First-principles data

formula	symmetry	case	method	remark	result	experiment
rhombohedral In3Ga5P2As6	R3m	-	r2SCANh	-	calculated min. direct gap 0.813 eV	-
Ni9FeSn2	Immm	-	PET-OMat-S (machine-learned potential)	-	E_form -0.11 eV atom⁻¹	-
NbCo2Zn	Fm-3m	-1.2% biaxial strain in the (001) plane	optB88-vdW	-	total magnetic moment per atom 0.21 μB per atom	-
monoclinic In3GaTeSe3	Pm	-	optB88-vdW	-	volume per atom 28.2 Å^3/atom	-
monoclinic germylrubidium (RbGeH3)	P21/m	-	DFT-LDA	-	E_form -0.23 eV atom⁻¹	-
monoclinic Mg4ZnSSeTe3	Cm	-	r2SCAN meta-GGA	without LO-TO splitting	highest Γ-point phonon frequency 339 1/cm	-
Au3VTe4	P-43m	-	LAK	-	E_form -0.23 eV atom⁻¹	-
orthorhombic Ag2CdPbS2Se2	Fmm2	+2.4% shear strain between [100] and [010]	DFT-LDA	-	calculated E_gap 0.00 eV	-
orthorhombic Sc3Ni6ZnIn2	Immm	-	r2SCAN+rVV10	-	E_form -0.44 eV atom⁻¹	-
tetragonal V3PdCu	I4mm	-	PET-OMat-S (machine-learned potential)	-	arithmetic mean of the Voigt and Reuss shear moduli 49.75 GPa; polycrystalline Young's modulus (Hill) 136.4 GPa; C11 229.1 GPa; C12 157.5 GPa; C13 144.0 GPa; C33 234.9 GPa	-
monoclinic Li2InYSe4	P2/m	-	r2SCAN+D3(BJ)	doubtful: it includes the strain energy of another functional's geometry	E_form -1.48 eV atom⁻¹	-
layered perovskite Sr2VO4	-	-	MACE-MPA-0 (machine-learned potential)	without LO-TO splitting	highest Γ-point phonon frequency 455 1/cm	highest zone-centre phonon = 605 cm⁻¹ (polycrystal, 280 K, Lorentz fit to infrared reflectivity)